Simulation summary

crystal	symmetry	system	measured	functional	remark	result
trigonal ordered W0.5Mo0.5N	P3m1, trigonal	biaxial ε_∥ = -1.5%, (10-10) plane	-	LDA	-	strain energy 7.657 meV per atom; mean biaxial stress (tension positive) -6.646 GPa
orthorhombic ordered Zr0.5Ti0.5O2	Cmmm, orthorhombic	-	Zr0.5Ti0.5O2 (alloy, Pbcn): band gap = 3.65 eV (diffuse reflectance at room temperature)	HSE06	-	computed direct gap E_g,dir 3.919 eV
tetragonal Ba2CrO6S	I4/mmm, tetragonal	-	-	PBE+U	-	length of lattice vector a 5.492 Å; length of lattice vector c 8.413 Å
orthorhombic Ca-Cu-Zn compound CaCu3Zn2	Cmmm, orthorhombic	biaxial ε_∥ = -2%, (010) plane	-	PBE	doubtful	lattice strain perpendicular to the (010) planes 2.124 %
PtPdSi2	P21/m	-1.5% uniaxial strain along [100]	-	PBEsol	-	length of lattice vector a 5.487 Å; b lattice parameter 3.556 Å; length of lattice vector c 5.997 Å; volumetric mass density 10.15 g/cm3; average nearest-neighbor distance 2.418 Å; shortest Pt–neighbor distance in the first coordination shell 2.422 Å
tetragonal ordered SnSe0.25Te0.75	P4/mmm, tetragonal	biaxial ε_∥ = -4.5%, (001) plane	-	PBEsol	-	lowest ω_opt(Γ) (< 0 if imaginary) 15.67 1/cm
trigonal Be2Hg3Zn3S8 (beryllium mercury zinc sulfide)	P3m1, trigonal	-	-	PBE	-	V/N 21 Å³/atom
ordered In0.5Ga0.5S	-	nanosheet, constrained to the InGaSe2 lattice	-	PBEsol	-	computed VBM–CBM gap 1.2 eV
trigonal Al2CGeMg	P3m1, trigonal	at a pressure of 3 GPa	-	PBE	-	electronic density of states near the Fermi level (within about 0.2 eV) 0.191 states/eV per atom
trigonal Mo2Nb2SSe7	P3m1, trigonal	-	-	PBE+D3(BJ)	-	V/N 20 Å³/atom
NiAs-type CrSb	P63/mmc	+2% uniaxial strain along [11-20]	unstrained CrSb (P63/mmc): band gap = 0 eV (metallic, no gap)	WC	-	computed VBM–CBM gap 0.0 eV
tetragonal YMnSi (yttrium manganese silicide)	P4/nmm, tetragonal	-	-	r2SCAN	-	electronic density of states near the Fermi level (within about 0.2 eV) 0.482 states/eV per atom; spin polarisation in the vicinity of the Fermi level -61.25 %; maximum site-projected spin moment 2.427 μ_B
half-Heusler NiMnSb	F-43m	-	saturation moment per atom = 1.33 μB (C1_b half-Heusler)	PBE	-	total magnetic moment per atom 1.3 μB per atom
tetragonal CSi6Sn	P-42m, tetragonal	-	-	B3LYP	doubtful: the k-points may have missed a band edge, or a crossing of bands	computed VBM–CBM gap 0.9 eV
MgAl	Fd-3m	-	-	MS2	doubtful	energy relative to the ordered R-3m structure 11.78 meV per atom
rock-salt ScS	Fm-3m	+1.5% biaxial strain in the (111) plane	-	r2SCAN	-	electronic density of states near the Fermi level (within about 0.2 eV) 0.522 states/eV per atom; Fermi velocity averaged over the Fermi surface 7.291 10⁵ m/s; strain energy 3.535 meV per atom; mean biaxial stress (tension positive) 2.292 GPa